Computed values

Crystal	Space group	Case	Method	Remark	Computed band gap [eV]	measured
Ge1 Si1 W1	I4mm	+2.25% equibiaxial strain in (100), other strain components zero	PBEsol	-	0.00	-
ordered Sn<sub>0.625</sub>Ge<sub>0.125</sub>Si<sub>0.25</sub>	Cm	-	PBE	-	0.00	-
TiNbGe2Si2	C2	-0.5% uniaxial strain along [100]	PBEsol	-	0.00	-
CsCl-type CsH	Pm-3m	-	GW (G0W0 from PBE)	-	4.39	CsH (Fm-3m): band gap 4.4 eV (at zero pressure)
cubic double perovskite Sr<sub>2</sub>GaTaO<sub>6</sub>	-	+3% (110) biaxial strain	PBEsol	-	3.64	-
Ga1 Sn1 V6	Pm-3	opposite spins on successive (111) layers	PBEsol	-	0.00	-
SnWO5	Cc	-2% uniaxial strain along [010]	PBEsol	-	1.65	-
Ge2 Sb2 Te5	Cm	-	revTPSS	doubtful	0.15	Ge2 Sb2 Te5 (amorphous): optical gap 0.7 eV (Tauc gap, r = 2, approximate, Tauc plot)
Zn5Ge3O8	Cm	at 1 GPa	rev-vdW-DF2	-	0.24	-
SnPbZrTiO6	Imm2	-1.2% biaxial strain in the (001) plane	PBEsol	-	1.56	-
Bi2 Ge1 Te4	-	2D slab	HSE06	-	0.74	-
F3 N3 Y4	P2/m	-	PBE0@PBE	-	2.73	-
10H-SiC	P3m1	-	PBEsol0	-	3.61	SiC (phase not stated): band gap 2.3 eV (298 K, one of two polymorphs)
Mo2 S8 Sn1 V1	P-6m2	-	LDA	-	0.00	-
Al1 As1 In1 P1	Pmm2	-	PBEsol	-	1.05	-
Pd1 Si1	P2<sub>1</sub>3	-	r2SCAN	-	0.00	Pd1 Si1 (B31, Pnma): band gap 0 eV (a metal, no gap)
ilmenite-type MgTiO<sub>3</sub>	-	-	LDA	-	3.55	band gap 3.7 eV (geikielite)
As1 Ba1 Li1	P-6m2	-1.2% (0001) biaxial strain	HSE06	-	1.22	-
O2 Si1	Cc	-	HSE06@PBE	-	7.43	O2 Si1 (amorphous, fused silica): band gap 8.9 eV
Au1 Co1 Nb1 Y1	Amm2	-	PBEsol	-	0.00	-
vacancy-ordered double perovskite Rb<sub>2</sub>PdCl<sub>6</sub>	-	-	revPBE	-	1.35	-
GeSi2C3	P63mc	-2.4% biaxial strain in the (11-20) plane	HSEsol	-	2.42	-
Ag3 In4	I4/mmm	-	PBE+D3(BJ)	-	0.00	-
W3Mo5	C2	+2.4% biaxial strain in the (001) plane	LDA	-	0.00	-
O10 Ta3 V1	Pm	at 15 GPa	r2SCANh	-	2.69	-
ordered Cd<sub>0.25</sub>Zn<sub>0.75</sub>O	Cm	at 12 GPa	HSE06@PBE	-	2.01	Cd0.25Zn0.75O (alloy, P63mc): band gap 2.46 eV (film, near-band-edge luminescence)
Ga2 Ni1 Ru1	P4/mmm	applied [100]–[001] shear of +3%	PBEsol	-	0.00	-
W2MoS3Se3	Cm	+1.5% biaxial strain in the (001) plane	GLLB-SC	-	1.17	-
wurtzite CdTe	P63mc	+0.5% biaxial strain in the (0001) plane	GLLB-SC	-	1.50	CdTe (P63mc): band gap 1.47 eV (film, UV-Vis absorption)
C1 Ge5 Si4 Sn2	Cm	at 6 GPa	PBE	-	0.00	-
O6 Pb2 Ti1 Zr1	P4mm	-	GW (G0W0 from PBE)	-	3.61	-
Te2 V1	-	2D slab	revPBE	-	0.27	-